| Formula | Space group | System | Method | Atomic volume [Å³ per atom] | experimental value |
|---|---|---|---|---|---|
| MnBr2·2H2O | C2/m | - | r²SCAN+rVV10 | 14 | - |
| BiIrTe | P213 | - | r²SCAN+rVV10 | 23 | - |
| Cu2IBr | P4/nmm | - | r²SCAN+rVV10 | 24 | - |
| rhombohedral BiFeO3 | R3c | - | HSE06+D3 | 12 | volume = 12.48 Å³/atom (diffraction) |
| La3EuO4Cl4 | P4mm | - | r²SCAN+D3 | 19 | - |
| KGaO2 | Ima2 | - | r2SCAN meta-GGA | 15 | KGaO2 (Pbca): volume = 15.07 Å³/atom (diffraction) |
| TlTaS3 | Cmc2_1 | spin polarization neglected | r2SCAN meta-GGA | 28 | TlTaS3 (Pnma): volume = 22.97 Å³/atom (diffraction) |
| KNaV2O6 | C2 | - | r²SCAN+U | 15 | KNaV2O6 (C2/c): volume = 15.07 Å³/atom (296 K, diffraction) |